Calculated properties

[PET-OMAD-S (machine-learned potential)] In2P2S2Te5Se in P1, -0.5% uniaxial strain along [010]: volume = 30 A^3/atom
[PBEsol] rhombohedral Cs1 P1 S2 in R3̄m, no. 166: volume = 23 A^3/atom
[PBEsol] orthorhombic Pt1 Si3 Ti4 in Cmmm, no. 65 (remark: doubtful: it relaxed to a cell whose proportions differ from the given one's by over 8%): volume = 14 A^3/atom
[PBEsol] trigonal Ba1 Sn2 Te3 in P3̄m1, no. 164: volume = 35 A^3/atom
[PBEsol] tetragonal Au1 Pd1 Sn4 in P4/mmm, no. 123: volume = 24 A^3/atom
[r2SCAN] Ti2WSi6 in C222: volume = 14 A^3/atom
[PBEsol] tetragonal Ag1 La1 Te1 in P4/nmm, no. 129, -0.75% strain applied along the [100] axis: volume = 28 A^3/atom
[PBEsol] tetragonal As4 Si1 Sn1 Zn2 in I4̄2m, no. 121, biaxial ε∥ = +0.8%, (001) plane: volume = 23 A^3/atom
[LDA] tetragonal Au1 Zr3 in P4/mmm, no. 123: volume = 20 A^3/atom; vs experimental value: Au1 Zr3 (Pm-3n): volume = 20.64 Å³/atom (diffraction)
[MACE-MPA-0 (machine-learned potential)] tetragonal Au1 Cd2 Ga1 O4 in I4̄2m, no. 121: volume = 16 A^3/atom
[MACE-MPA-0 (machine-learned potential)] tetragonal Ba3 Be1 N2 S1 in P4/mmm, no. 123: volume = 25 A^3/atom
[r2SCAN] rhombohedral Ba1 Cu1 Li1 Si1 in R3m, no. 160: volume = 22 A^3/atom
[PBEsol] tetragonal In2 Li1 Sb1 Te2 in I4̄m2, no. 119: volume = 33 A^3/atom
[r2SCAN] hexagonal cesium orthoborate (Cs₃BO₃) in P6₃/m, no. 176: volume = 30 A^3/atom
[PBEsol] orthorhombic Cu3 Mg2 Pt1 Zn6 in Imm2, no. 44: volume = 15 A^3/atom
[PET-OMAD-S (machine-learned potential)] rhombohedral Al1 Bi2 O6 Sc1 in R3, no. 146, biaxial ε∥ = -0.75%, (0001) plane: volume = 12 A^3/atom
[PBEsol] tetragonal niobium monoarsenide (NbAs) in I4₁md, no. 109: volume = 17 A^3/atom; vs experimental value: volume = 17.39 Å³/atom (diffraction)
[HISS] MnGaSi in I4/mmm, -1% biaxial strain in the (001) plane: volume = 13 A^3/atom
[PBEsol] tetragonal Li2 Mg1 Se4 Ti1 in I4̄, no. 82: volume = 24 A^3/atom
[MACE-MPA-0+D3(BJ) (machine-learned potential)] AlIn3P2AsSb in P1, +2% uniaxial strain along [010]: volume = 27 A^3/atom
[PBEsol] hexagonal In1 N2 V4 Zn1 in P6̄m2, no. 187: volume = 12 A^3/atom
[LDA] tetragonal Cu1 Mg1 Zr1 in P4/nmm, no. 129: volume = 18 A^3/atom
[r2SCAN] tetragonal In1 Mg1 Rh2 in P4/mmm, no. 123: volume = 16 A^3/atom
[PBEsol] wurtzite InP in P63mc: volume = 25 A^3/atom; vs experimental value: InP (F-43m): volume = 25.03 Å³/atom (diffraction)